First-principles data

InGaN2 in R3m was studied in SevenNet-0+D3(BJ) (machine-learned potential), where its volume equals 13.6 Å³/atom. CrAg3S4 in P-43m was studied in GGA-PBEsol, where its volume equals 25.4 Å³/atom. Within HSE06, Ba2Sc2O5 in P4/mmm (at 9 GPa) is found to have a volume of 14.6 Å³/atom. Within PET-MAD-S 1.6 (machine-learned potential), Ir4Hg3Si in I4/mmm is found to have a volume of 16.1 Å³/atom. Sc6Ru3Pt2 in No. 71 was studied in PET-OMat-S (machine-learned potential), where its volume equals 18.3 Å³/atom. Ti2NbMoCo4Al4 in Cm was studied in r²SCAN, where its volume equals 13.5 Å³/atom. Within GGA-PBEsol, BaMoSe3 in Pm-3m is found to have a volume of 24.8 Å³/atom. Bi2AsTe in No. 166 was studied in TM, where its volume equals 29.1 Å³/atom. Within GGA-PBEsol, GaAl4B3P8 in Cm is found to have a volume of 16.9 Å³/atom. Ti2CrRh in No. 123 was studied in PET-OMat-S (machine-learned potential), where its volume equals 14.3 Å³/atom. Mo2W2PdPt7 in No. 25 (under biaxial strain of +1.5% in the (001) plane) was studied in GGA-PBEsol, where its volume equals 15.2 Å³/atom. BeZnO2 in No. 122 was studied in HSE06, where its volume equals 9.0 Å³/atom. Measurements on C7BrF4N (Pna21) at ambient pressure find a volume of 14.34 Å³/atom (180 K, diffraction). C7BrF4N in Pna21 (at 2 GPa) was studied in LDA, where its volume equals 11.7 Å³/atom. Within MACE-MPA-0+D3(BJ) (machine-learned potential), tetradymite-type Bi2Te2Se in No. 166 (uniaxially strained by -1.5% along [1-100]) is found to have a volume of 31.9 Å³/atom. Within r²SCAN+D3(BJ), SiHBr3 in No. 173 is found to have a volume of 29.7 Å³/atom. Ba2FeCuO4 in No. 12 (under 4.5 GPa) was studied in HSE06, where its volume equals 16.4 Å³/atom. Pt4Rh in No. 87 was studied in optPBE-vdW, where its volume equals 15.5 Å³/atom. Within r²SCAN+rVV10, W2MoTiTe8 in P3m1 is found to have a volume of 26.3 Å³/atom. YGa6As7 in No. 160 was studied in PET-OMat-S+D3(BJ) (machine-learned potential), where its volume equals 24.2 Å³/atom. Within GFN1-xTB (tight binding), Ti6C5S in No. 12 (under 6 GPa) is found to have a volume of 10.4 Å³/atom. Within PET-MAD-S 1.6 (machine-learned potential), MgCd2Te3 in C222 (C222 order with 27% unlike pairs) is found to have a volume of 30.9 Å³/atom. Cu2TiSeTe2 in Cmc21 (-1.5% uniaxial strain along [010]) was studied in BEEF-vdW (remark: doubtful: the cells may be in different spin or electronic states, so their differences needn't come from the stated change), where its volume equals 22.2 Å³/atom. Within r²SCAN, SrAg2S2 in I41/amd is found to have a volume of 23.9 Å³/atom. Within r²SCAN, InAl2As3 in No. 8 (Cm ordering) is found to have a volume of 24.6 Å³/atom. In4AlP3Sb2 in No. 119 was studied in AM05, where its volume equals 28.4 Å³/atom. V4NiGaC2 in P-6m2 was studied in rSCAN, where its volume equals 11.2 Å³/atom. FeAl5 in No. 189 (treated as non-magnetic) was studied in rMS-RPBEl, where its volume equals 14.4 Å³/atom. As measured, unstrained TiO2 (I41/amd) has a volume of 11.35 Å³/atom (298 K, diffraction). anatase TiO2 (uniaxially strained by -1.5% along [100]) was studied in optB88-vdW, where its volume equals 11.6 Å³/atom. Experiment gives CdPtF6 (R-3) a volume of 13.82 Å³/atom (diffraction). Within MACE-MPA-0 (machine-learned potential), CdPtF6 in No. 163 is found to have a volume of 14.6 Å³/atom. Ti2CN in No. 164 was studied in GGA-PBEsol, where its volume equals 9.7 Å³/atom. Sc5Ni in No. 12 was studied in PET-OMat-S (machine-learned potential), where its volume equals 21.7 Å³/atom. PdAu2InBi in No. 156 was studied in HSE06, where its volume equals 24.6 Å³/atom.